Calculated properties

HgZnSe2 [P3m1]; DFT-PBE; cell volume per atom 27.4 Å³/atom
NaLaHf2O6 [Fm-3m], at 12 gigapascals; DFT-r2SCAN; cell volume per atom 12.9 Å³/atom
antifluorite Cu2Se; PW91; cell volume per atom 17.0 Å³/atom; vs experiment: Cu2Se (F-43m): volume = 16.60 Å³/atom (diffraction)
Rb2MnSe2 [Ibam], +1.2% biaxial strain parallel to (100); PET-OMat-S (machine-learned potential); cell volume per atom 34.7 Å³/atom; vs experiment: unstrained Rb2MnSe2 (Ibam): volume = 33.13 Å³/atom (diffraction)
Ti3SiO8 [C2]; DFT-PBEsol; cell volume per atom 22.0 Å³/atom
CoFe2O4 [Fd-3m]; DFT-r2SCAN (remark: doubtful); cell volume per atom 10.7 Å³/atom
CoIr2Si6 [P-3m1], uniaxial strain ∥ [1-100]: -2%; optB86b-vdW; cell volume per atom 14.6 Å³/atom
Ag3Cu3Sn2 [Pm], -0.75% biaxial strain in the (001) plane; DFT-PBEsol; cell volume per atom 16.1 Å³/atom
monoclinic ZrO2 [P21/c], +1% uniaxial strain along [001]; rigid-ion Morse (force field); cell volume per atom 11.9 Å³/atom; vs experiment: unstrained ZrO2 (P21/c): volume = 11.72 Å³/atom (diffraction)
Ti2TaPd3Ge3 [Amm2]; DFT-PBE; cell volume per atom 15.9 Å³/atom
tetragonal SiS2 [I-42d]; r2SCAN+D3(BJ); cell volume per atom 21.6 Å³/atom; vs experiment: volume = 21.34 Å³/atom (diffraction)
lonsdaleite (C) [P63/mmc], at 4 GPa; LCBOP (force field); cell volume per atom 5.6 Å³/atom; vs experiment: C (P63/mmc) at ambient pressure: volume = 5.66 Å³/atom (diffraction)
WMoO6 [P4cc], -1.5% biaxial strain parallel to (100); DFT-r2SCAN; cell volume per atom 13.2 Å³/atom
Na2MgZnAs2 [P-4m2]; PET-MAD-S 1.6 (machine-learned potential); cell volume per atom 21.2 Å³/atom
Sr2BiNbO6 [P4/mmm]; SevenNet-l3i5 (machine-learned potential); cell volume per atom 15.6 Å³/atom
In5GaAs5Sb [P3m1]; DFT-PBEsol; cell volume per atom 28.3 Å³/atom
NaCuHfSe3 [Pnma], uniaxial strain ∥ [001]: +2.4%; DFT-PBEsol; cell volume per atom 21.8 Å³/atom; vs experiment: unstrained NaCuHfSe3 (Pnma): volume = 22.00 Å³/atom (diffraction)
Pt3Pd3GeSi2 [P-62m], +2.4% biaxial strain parallel to (0001); DFT-PBE; cell volume per atom 15.2 Å³/atom
Ca2TiFeO6 [P4/mmm]; DFT-PBEsol; cell volume per atom 10.8 Å³/atom
In2GaAl2Sb5 [Cm]; DFT (LDA); cell volume per atom 30.3 Å³/atom
Ti3NbN4 [R-3m], +3% biaxial strain parallel to (0001); DFT-PBEsol; cell volume per atom 9.9 Å³/atom
WHfCN [P4/mmm]; optB88-vdW; cell volume per atom 11.1 Å³/atom
Cu6AlBi [Pmm2]; PET-OMat-S (machine-learned potential); cell volume per atom 14.4 Å³/atom
MgIn2TiO6 [P4/mmm]; DFT-PBEsol; cell volume per atom 11.4 Å³/atom